First-principles data

Task: estimate the PET-MAD-S 1.6 (machine-learned potential) result for CuPt-ordered InGaSb₂ (under biaxial strain of -1.6% in the (0001) plane) (remark: without LO-TO splitting).
Answer: highest-frequency Γ mode without LO–TO splitting 208 cm⁻¹

Task: estimate the GGA-PBEsol result for YBiIn₂O₆ [P3̄m1] (under biaxial strain of +1.5% in the (0001) plane).
Answer: computed VBM–CBM gap 1.40 eV

Q: What does MACE-MPA-0 (machine-learned potential) give for BaPbO₃ [Imma] (relaxed from C2/m)?
A: The cell volume per atom is 16.4 Å^3/atom.
Measurements on BaPbO3 (Imma) find a volume of 15.44 Å³/atom (diffraction).

Task: estimate the GGA-PBE result for a free-standing 2D crystal of CdZnI₄.
Answer: hole effective mass m_h* harmonically averaged over directions 0.622 m_0 and average in-plane Young's modulus Y_2D 20.32 N/m

Task: estimate the r²SCAN result for ZnO (remark: doubtful: it includes the strain energy of another functional's geometry).
Answer: relative energy vs. the P42/mnm polymorph -33.12 meV/atom

Q: What does LDA give for ZrMo₃N₄ [P3̄m1] (9 GPa)?
A: The DOS within ~0.2 eV of E_F is 0.372 states/eV per atom.

Task: estimate the SevenNet-0 (machine-learned potential) result for TaMnCoAl [F4̄3m].
Answer: Hill shear modulus 54.81 GPa, aggregate Young's modulus Y (VRH) 150.4 GPa, elastic stiffness c11 241.3 GPa, elastic stiffness c12 173.1 GPa, elastic stiffness c44 75.35 GPa and Poisson's ratio (Voigt–Reuss–Hill average) 0.372

Q: What does MS2 give for AgMn4O8 [R-3m] (remark: doubtful)?
A: The DOS within ~0.4 eV of E_F is 0.245 states/eV per atom and the degree of spin polarisation around E_F is -99.96 %.